## Y8Te3 (R-3m), on the lattice of Y8Se3
PBEsol results
electronic density of states near the Fermi level (within about 0.4 eV): 1.006 states/eV per atom

## Cs2CuIrCl6 (Fm-3m)
HSE03 results
computed band gap: 1.73 eV

## anatase (titanium dioxide), under uniaxial strain of -1% in the [100] direction
GFN1-xTB (tight binding) results
V/N: 10.2 Å³/atom
experiment: unstrained TiO2 (I41/amd): volume = 12.01 Å³/atom (diffraction)

## HfV2SnS8 (P2/m), spins ferromagnetic
rev-vdW-DF2 results
total magnetic moment per atom: 0.15 μ_B/atom

## TaNb2CN2 (#164)
LDA results
electronic density of states near the Fermi level (within about 0.2 eV): 0.429 states/eV per atom

## Hf4Ru5Li (P4/mmm), on the lattice of Hf4Ru5Zn
r²SCAN results
nearest-neighbor distance averaged over all atoms: 2.729 Å
avg. NN distance at the Li site (14 neighbors): 2.861 Å

## Ag2ZnIn2S5 (#8)
LDA results
remark: doubtful: the gap is so narrow that the bands may be crossed or inverted
computed band gap: 0.04 eV

## CH3Cl3Sn (#62)
r2SCAN+D3(BJ) results
remark: doubtful
direction-averaged hole mass m_h (harmonic mean): 1.428 m₀

## CsLaS2 (R-3m)
PBEsol results
static relative permittivity: 13.1

## SrCuMnGe2 (#22), ordered variant in F222
HSEsol results
remark: not the ground state
computed band gap: 0.00 eV

## Fe2Co5Ni (#139)
PBEsol results
heat of formation: 0.00 eV/atom

## Ti2WAl3 (#65)
optB88-vdW results
remark: doubtful: it includes the strain energy of another functional's geometry
heat of formation: -0.29 eV/atom

## Hf3Pt (#223)
RPA@PBEsol results
remark: doubtful: it includes the strain energy of another functional's geometry
heat of formation: -0.51 eV/atom

## wurtzite mercury sulfide
vdW-DF3-opt1 results
heat of formation: -0.20 eV/atom
experiment: HgS (phase not stated): formation enthalpy = -58.2 kJ/mol (298 K)

## Mn3Sn (Pm-3n)
LDA results
remark: not the ground state
electronic density of states near the Fermi level (within about 0.2 eV): 1.663 states/eV per atom
spin polarization around the Fermi energy: 40.15 %
highest spin magnetic moment among all atomic sites: 0.879 μB
experiment: Mn3Sn (P63/mmc): ordered moment = 2.54 μB (single crystal, for Mn, single-crystal neutron diffraction at 300 K)

## LiAgC2N2 (#166)
HSE06 results
computed minimum direct band gap: 3.200 eV
median energy of optical transitions: 8.313 eV

## Rb2InBiBr6 (#225), constrained to the Rb2InBiI6 lattice
M06-2X results
computed band gap: 4.55 eV

## Cd2Al2Se3Te2 (#164), (0001) biaxial strain, ε = -1.5%
r2SCAN+D3(BJ) results
V/N: 26.6 Å³/atom

## Mn2RuGa3 (#123)
PET-OMat-S (machine-learned potential) results
remark: doubtful: it relaxed to a cell whose proportions differ from the given one's by over 8%
G_Hill: 25.92 GPa
polycrystalline Young's modulus (Hill): 72.29 GPa
elastic stiffness c11: 122.5 GPa
elastic stiffness c12: 118.5 GPa
elastic stiffness c13: 93.10 GPa
elastic stiffness c33: 174.7 GPa

## Fe7Pd (Pmmm)
r²SCAN results
electronic density of states near the Fermi level (within about 0.2 eV): 0.516 states/eV per atom
spin polarization around the Fermi energy: -50.61 %
G_Hill: 68.61 GPa
polycrystalline Young's modulus (Hill): 182.6 GPa
highest spin magnetic moment among all atomic sites: 3.112 μB
orbital contribution to the magnetic moment of the most magnetic element: 0.051 μB

## Ba3V2O8 (R-3m), -0.5% uniaxial strain along [1-100]
PBEsol results
median energy of optical transitions: 7.433 eV
strain energy: 0.141 meV per atom
uniaxial stress (+ tensile, − compressive): -0.404 GPa

## Co4AgPd (#123)
EAM (force field) results
bulk modulus B_0: 164 GPa

## Ag3LaGa2O6 (#12), under uniaxial strain of -1% in the [100] direction
PBEsol results
remark: doubtful
direction-averaged hole mass m_h (harmonic mean): 1.686 m₀

## cubic double perovskite strontium aluminum tantalate
r²SCAN results
remark: doubtful
direction-averaged hole mass m_h (harmonic mean): 1.139 m₀

## CsMoBr6 (#166)
r²SCAN results
crystallographic density D_x: 4.209 g/cm³
nearest-neighbor distance averaged over all atoms: 2.664 Å
lattice parameter a: 10.21 Å
c lattice constant: 9.279 Å
avg. NN distance at the Cs site (12 neighbors): 3.824 Å

## Au7Ge (#225)
LDA results
remark: doubtful: it includes the strain energy of another functional's geometry
heat of formation: 0.05 eV/atom

## C6H18Cr2N12 (#148), under uniaxial strain of -0.8% in the [1-100] direction
r2SCAN+rVV10 results
total magnetic moment per atom: 0.16 μ_B/atom

## PbSnZnSe3 (P3m1)
r²SCAN results
effective mass of electrons: 0.57 m₀

## V6GaFe (Pm-3)
r²SCAN results
heat of formation: -0.15 eV/atom

## SnS2O8 (#12)
LDA results
heat of formation: -1.59 eV/atom
experiment: SnS2O8 (phase not stated): formation enthalpy = -389.4 kcal/mol (298 K)

## GdCuO2 (#194)
HSE06 results
computed band gap: 3.85 eV

## SnTe3 (#129), P4/nmm symmetry prior to optimization
vdW-DF-cx results
V/N: 31.3 Å³/atom